Calculated properties

1. molybdenum, film with its surfaces parallel to the (001) planes, about 8 Å thick, with Fe for the outermost Mo: r2SCAN maximum local spin moment 2.885 μ_B
2. potassium nickel trichloride in C2/m, No. 12: LDA maximum local spin moment 1.361 μ_B
3. hafnium gallium fluoride (HfGaF₅) in C2/c, No. 15, tantalum substituting for hafnium, 1 in 4: r2SCAN (remark: doubtful: differences from other cells or methods may come from unequal k-meshes, smearings or other settings) maximum local spin moment 0.442 μ_B
4. LaMoO4 in C2/c, (010) surface, 17.2 Å film: r2SCAN maximum local spin moment 1.109 μ_B
5. AgCoF4 in Cmmm, (010) surface, 3.6 Å film: PBEsol (remark: not the ground state) maximum local spin moment 2.949 μ_B
6. americium(III) chloride in P6₃/m, No. 176: LDA maximum local spin moment 5.837 μ_B
7. lanthanum chromium sulfide (LaCrS₃) in Pnma, No. 62: r2SCAN maximum local spin moment 2.892 μ_B
8. copper selenate in P1̄, No. 2: r2SCAN-L maximum local spin moment 0.647 μ_B; vs observed: CuSeO4 (Pnma): ordered moment = 0.9 μB (for Cu, give or take 0.1, at 7.2 K, by neutron diffraction, on a powder)